Simulation summary

Formula & Space group & Case & Functional & Remark & Result & lab value \\
\hline
Y2Se3(10-11) surface & R-3c, #167 & film thickness 8.8 Å & r2SCAN meta-GGA & - & surface energy 0.33 J/m² & - \\
BaCaZnBi2 & Cmc21, #36 & - & DFT (PBEsol) & without LO-TO splitting & highest zone-center phonon 214 cm⁻¹ & - \\
HfNiSi & R-3m, #166 & neutral Ni monovacancy (V_{Ni}) (7-fold site), 36-atom simulation cell, with respect to the elemental phases & r2SCAN meta-GGA & - & formation energy 1.55 eV & - \\
Sc3IrO7 & C2221, #20 & - & TASK & not the ground state & density of states within about 0.4 eV of the Fermi level 0.157 states/eV per atom; spin polarisation near the Fermi level -66.32 %; largest spin moment on one atom 1.261 μB & - \\
CuMnBiSe3(010) surface & P21/m, #11 & film thickness 3.9 Å & DFT (PBEsol) & not the ground state & surface energy 0.27 J/m² & - \\
Ba2ZnSi2O7 & C2/c, #15 & Cl dopant on an O site (Cl_{O}) (site 4 of 4), 1 in every 14 substituted & AM05 & doubtful: it includes the strain energy of another functional's geometry & substitution energy 5.21 eV & - \\
SnS2 & C2/m, #12 & Te dopant on a S site (Te_{S}), 1 in every 24 substituted & r2SCAN+D3(BJ) & - & substitution energy 0.64 eV & - \\
vacancy-ordered double perovskite Rb2TeI6 & P4/mnc, #128 & neutral Rb monovacancy (V_{Rb}), 36 atoms per supercell & DFT (PBEsol) & - & calculated widest gap near the Fermi level 1.452 eV; calculated gap between filled and empty levels 0.000 eV & undoped Rb2TeI6 (P4/mnc): optical gap = 1.43 eV (optical) \\
Ca4Al6O13 & I-43m, #217 & Hg dopant on an Al site (Hg_{Al}), 1 in every 12 substituted & LC-ωPBE & - & net spin moment of the cell 1 μB; largest spin moment on one atom 0.180 μB & - \\
Ta8PdPt & P-1 & - & DFT (PBEsol) & - & bulk modulus 221 GPa & - \\
MgPbP2 & I-42d, #122 & - & r2SCAN+D3(BJ) & - & volume 26.0 Å³ per atom & - \\
Cd2ZnS3 & Pmn21, #31 & neutral Zn-on-Cd antisite (Zn_{Cd}) (site 2 of 2), 24 atoms per supercell & DD-r2SCANH & - & calculated widest gap near the Fermi level 2.875 eV; calculated gap between filled and empty levels 2.875 eV & - \\
MgBe2P2 & P-3m1 & (11-20) surface, 7.3 Å film & HSEsol & - & calculated smallest direct gap 2.051 eV & - \\
GaAl6P2As5 & Imm2, #44 & neutral Al monovacancy (V_{Al}) (site 1 of 6), 28 atoms per supercell & r2SCAN meta-GGA & doubtful: the cell, or its vacuum, may be too small for this result & calculated widest gap near the Fermi level 1.066 eV & - \\
InGaAl3Sb5 & P1, #1 & Hg dopant on an Al site (Hg_{Al}) (site 3 of 3), 1 in every 9 substituted & DFT (PBEsol) & - & calculated widest gap near the Fermi level 0.425 eV; calculated gap between filled and empty levels 0.000 eV & - \\
CaFeO2Cl(100) surface & C2/m, #12 & film thickness 14.1 Å & HSE06 hybrid DFT & not the ground state & ionization energy 6.93 eV & - \\
Ge3Bi2S6 & R3m, #160 & neutral S monovacancy (V_{S}) (site 1 of 6), 33-atom simulation cell, with respect to the elemental phases & DFT-LDA & doubtful: it includes the strain energy of another functional's geometry & formation energy 2.35 eV & - \\
W2V2S5Se3 & P3m1, #156 & neutral F at an interstitial site (F_{i}), 36-atom simulation cell, with respect to the elemental phases & HSE06+D3(BJ) & doubtful: it includes the strain energy of another functional's geometry & formation energy -1.67 eV & - \\
Y2PdGa2 & C2/m & - & r2SCAN meta-GGA & - & density of states within about 0.2 eV of the Fermi level 0.599 states/eV per atom & - \\
MnIr3(111) surface & Pm-3m, #221 & film thickness 4.4 Å & MACE-MPA-0 (machine-learned potential) & - & surface energy 2.38 J/m² & - \\
MgNi2In & P63/mmc, #194 & - & PET-OMat-S (machine-learned potential) & - & shear modulus (Hill average) 41.39 GPa; Young's modulus (Hill average) 109.2 GPa; elastic constant C11 157.8 GPa; elastic constant C12 72.27 GPa; elastic constant C13 59.81 GPa; elastic constant C33 214.7 GPa & - \\
Ga3AlBAs5(010) surface & Cm, #8 & film thickness 7.7 Å & r2SCAN+D3(BJ) & - & ionization energy 5.25 eV & - \\
CoAg2Cu(11-20) surface & R3m, #160 & film thickness 6.8 Å & DFT (PBEsol) & - & density of states within about 0.2 eV of the Fermi level 0.706 states/eV per atom; spin polarisation near the Fermi level -54.31 %; largest spin moment on one atom 1.819 μB & - \\
Cd6SSe2Te3 & Cm, #8 & Sb dopant on a Te site (Sb_{Te}) (site 2 of 3), 16.7% Sb substitution & HSE06 hybrid DFT & doubtful: the moment doesn't fit the electron count, so bands are partly filled on this k-mesh & calculated widest gap near the Fermi level 0.466 eV; calculated gap between filled and empty levels 0.000 eV; net spin moment of the cell 0.502 μB; largest spin moment on one atom 0.199 μB & - \\